[LDA] CaMg2Sb2 [P-3m1], pressurized to 4 GPa (remark: without LO-TO splitting): highest zone-center phonon frequency = 270 cm-1
[HSE06+BSE] Y2InSbO7 [Ama2], constrained to the Y2InBiO7 lattice: refractive index at 589 nm with excitons = 2.051
[r2SCAN] Mg2Sc2Cu3 [R-3m]: density of states within about 0.2 eV of the Fermi level = 0.498 states/eV per atom
[r2SCAN] Mg3ZnSe4 [Amm2], +2% equibiaxial strain in (010): lattice constant a = 4.285 Å, lattice constant b = 9.930 Å, lattice constant c = 10.16 Å, density = 3.490 g/cm³, mean distance to the nearest neighbour = 2.534 Å, shortest distance from Se to its first shell of neighbours = 2.504 Å
[evGW0@r2SCAN] silver tetrathiophosphate [Pmn2_1], +1% (100) biaxial strain, out-of-plane dimension fixed: theoretical band gap = 2.13 eV; vs experiment: unstrained Ag3PS4 (Pmn21): band gap 2.43 eV (powder, diffuse reflectance)
[PBEsol] LaPtP [P-6m2]: volume = 20.5 Å³/atom
[r2SCAN+rVV10] SrAg2GeS4 [I222] (remark: doubtful: it includes the strain energy of another functional's geometry): formation energy = -0.93 eV/atom
[r2SCAN] Sc2SbAs [R-3m]: density of states within about 0.2 eV of the Fermi level = 0.151 states/eV per atom, mean Fermi velocity = 6.642 10⁵ m/s, shear modulus (Hill average) = 48.53 GPa, Young's modulus (Hill average) = 121.1 GPa, elastic constant C11 = 137.8 GPa, elastic constant C12 = 43.09 GPa
[PET-MAD-S 1.6 (machine-learned potential)] zinc-blende ZnS, uniaxially strained by -2% along [001]: volume = 19.5 Å³/atom; vs experiment: unstrained ZnS (F-43m): volume 19.78 Å³/atom (diffraction)
[r2SCAN] PbSWO6 [P3]: lowest optical phonon at the zone centre (negative if imaginary) = 32.03 cm⁻¹
[r2SCAN] Nb3Mo2WRu3Ni3 [P-1]: density = 10.98 g/cm³, mean distance to the nearest neighbour = 2.696 Å, lattice constant a = 5.405 Å, lattice constant b = 5.454 Å, lattice constant c = 6.673 Å, mean distance from Mo to its 12 nearest neighbours = 2.724 Å
[r2SCAN+SOC] Co2PdAl3 [P-3m1]: net magnetic moment = 0.28 μB/atom